{"compound": "SnO2", "space_group": "P3221, #154", "experiment": "SnO2 (rutile, P42/mnm): band gap = 3.5 eV", "method": "HSE06", "computed electronic band gap [eV]": 3.41}
{"compound": "IrNi3CuAl5", "space_group": "P4mm, #99", "method": "PBEsol", "mean density of states in a window of roughly ±0.2 eV centred on EF [states/eV per atom]": 0.305}
{"compound": "Zn7S4Se3", "space_group": "R3m, #160", "method": "PBEsol", "reciprocal of the direction-averaged inverse hole effective mass [m0]": 0.349}
{"compound": "cubic perovskite BaZrO3", "experiment": "volume = 14.73 Å³/atom (diffraction)", "method": "PET-OMAD-S (machine-learned potential)", "volume per atom [A^3/atom]": 14.6}
{"compound": "W3Mo5N8", "space_group": "P-3m1", "system": "-1% uniaxial strain along [1-100]", "method": "r2SCAN", "unit-cell parameter a [Å]": 2.830, "unit cell dimension c [Å]": 23.02, "D_calc [g/cc]": 11.82, "mean nearest-neighbor separation [Å]": 2.149, "shortest bond length from W to its first coordination sphere [Å]": 2.118, "distance from W to its farthest first-shell neighbor [Å]": 2.243}
{"compound": "ZrPdSe4", "space_group": "P2/m", "system": "-1.2% uniaxial strain along [001]", "method": "rev-vdW-DF2", "volume per atom [A^3/atom]": 22.5}
{"compound": "rocksalt ZrN", "experiment": "formation enthalpy = -1.89 eV/atom (298 K)", "method": "revPBE", "formation energy per atom [eV atom⁻¹]": -1.61}
{"compound": "Hf2Ge", "space_group": "I4/mcm, #140", "method": "r2SCAN", "volume per atom [A^3/atom]": 19.1}